Computed values

Crystal	Space group	Case	Method	Remark	E_form [eV/atom]	measured
WSnS4	Pmma	-	r²SCAN+rVV10	doubtful: it relaxed to a cell whose proportions differ from the given one's by over 8%	-0.44	-
NaFeSn2O6	C2/c	spins ferromagnetic	r2SCAN	-	-1.72	-
TaVSe5	I4mm	-	r2SCAN	doubtful: it includes the strain energy of another functional's geometry	-0.31	-
CoNiGeSi	Pm	-	PBEsol	-	-0.48	-
Sr2ZrSnO6	Amm2	-	MACE-MPA-0 (machine-learned potential)	-	-2.85	-
SbTaN2O	Fmmm	-	MACE-MPA-0 (machine-learned potential)	-	-0.81	-
KLaZr2O6	P4/mmm	-	SCAN	doubtful: it includes the strain energy of another functional's geometry	-3.58	-
CaIrO3-type Ga2O3	Cmcm	-	PBE+D4	doubtful: it includes the strain energy of another functional's geometry	-1.67	Ga2O3 (monoclinic, C2/m): formation enthalpy -1089.1 kJ/mol (298 K)
LaEuRu4Al6	P6/mmm	-	PBEsol	-	-0.48	-
Sc2AlAs3	P-6m2	-	PBE	-	-0.89	-
rhombohedral KNbO3	R3m	started as R3c	SevenNet-0 (machine-learned potential)	-	-2.48	KNbO3 (orthorhombic perovskite, Amm2): formation enthalpy -1336 kJ/mol (powder, 298 K, oxide melt solution calorimetry with thermochemical cycle)
anatase-type SnO2	I41/amd	-	TPSS	doubtful: it includes the strain energy of another functional's geometry	-1.65	SnO2 (P42/mnm): formation enthalpy -138 kcal/mol (298 K)
Ba2Ag2PAs	P-6m2	-	PBEsol	-	-0.79	-
CaGe2	I4/mmm	-	PBEsol	-	-0.35	-
Pb2ZrHfO6	Fm-3m	-	PBE	doubtful: it includes the strain energy of another functional's geometry	-2.49	-
Tl2AgInCl6	P-3m1	-	MACE-MPA-0 (machine-learned potential)	-	-1.06	-
TbNi9Al2	I41/amd	-	PBE	-	-0.39	-
LiCo4PBi2	P4/mmm	-	PET-OMat-S (machine-learned potential)	-	-0.06	-
Ni6MnS8	Fm-3m	-	r2SCAN	doubtful	-0.43	-
RuNiSi4	R-3m	-	PBE	-	-0.28	-
MgSn2ZnO4	P4mm	-	r²SCAN+D3(BJ)	-	-1.70	-
Ga2NP	P-6m2	-	rev-vdW-DF2	-	0.40	-
IrPdNi2Si2Ge2	Pm	-	LDA	doubtful: it includes the strain energy of another functional's geometry	-0.52	-
HfTaCr4	P63/mmc	-	PBE	-	-0.11	-